DFT results

SevenNet-l3i5 (machine-learned potential) predicts that Ba2CaB2S6 (space group C2/m, monoclinic) has a V/N of 24.8 A^3/atom.
sX-LDA predicts that SrScCuSeTe2 (space group Cmcm, orthorhombic) has a calculated maximum gap around the Fermi energy of 0.936 eV and a calculated electronic gap between occupied and empty levels of 0.936 eV.
r2SCAN+SOC gives the neutral Al vacancy (V_Al) (13-fold site) in Rh3Al4 (space group R-3m, rhombohedral) (Rh-rich environment, 28 atoms per supercell) (remark: doubtful: it includes the strain energy of another functional's geometry) a formation energy of 1.63 eV.
PET-OMat-S (machine-learned potential) predicts that Ti2Ga (space group Cmcm, orthorhombic) has a heat of formation of -0.35 eV atom⁻¹. Experimentally, Ti2Ga (P63/mmc) has a formation enthalpy of -117 kJ/mol, or -0.4042 eV/atom (powder, 298 K, direct synthesis calorimetry).